Computed values

Li2IrSi3 (space group #194) by PBEsol with spin–orbit coupling -> vF,rms 0.55 ×10⁶ m/s, spin-summed Fermi-level DOS 0.28 per eV per atom, λep 0.50, transport EPC parameter 0.51, energy below which phonons contribute 50% of the transport coupling constant λtr 25 meV, phonon energy at which the cumulative resistivity at 77 K reaches 50% of its total 19 meV [expt.: electron–phonon coupling constant = 0.52 (polycrystal, by McMillan's formula, McMillan formula from Tc = 3.7 K and calorimetric Debye temperature)]
ordered W0.25Mo0.75 (space group #225) by r²SCAN -> vF,rms 0.83 ×10⁶ m/s, Allen–Dynes logarithmically averaged phonon energy 22 meV, coupling-weighted RMS phonon energy 24 meV, EPC constant λ × second moment of the phonon energy ⟨ω²⟩ 200 meV², phonon energy ħω where cumulative λ(ω) reaches λ/2 23 meV, phonon cutoff energy 33 meV